Calculated properties

| crystal | symmetry | system | method | remark | computed Eg [eV] | lab value |
|---|---|---|---|---|---|---|
| MgAu2O4 | I41/a | - | DFT (PBEsol) | doubtful: two programs disagree under PBEsol | 1.6 | - |
| VAu4 | I4/mmm | -3% biaxial strain parallel to (001) | HSE03 | - | 0.0 | - |
| antimony(III) telluride (Sb2Te3) | C2/m | - | HSE06+D3(BJ) | - | 0.6 | Sb2Te3 (tetradymite, R-3m): band gap = 0.3 eV (298 K) |
| Nb3VC2Si2 | Pm | - | hybrid DFT (HSE06) | - | 0.0 | - |
| K2RuO2F | P-3m1 | - | r2SCAN+rVV10 | - | 0.0 | - |
| Mn2AlB2 MAB phase | Cmmm | +1% uniaxial strain along [100] | DFT (LDA) | - | 0.0 | unstrained Mn2AlB2 (Cmmm): band gap = 0 eV (metallic, no gap) |
| In4Ga2As3Sb3 | P3m1 | uniaxially strained by +1% along [1-100] | DFT (LDA) | - | 0.0 | - |
| RbLiZnF6 | P312 | uniaxial ε_[0001] = +1.5%, ε⊥ = 0 | hybrid DFT (HSE06) | - | 0.0 | - |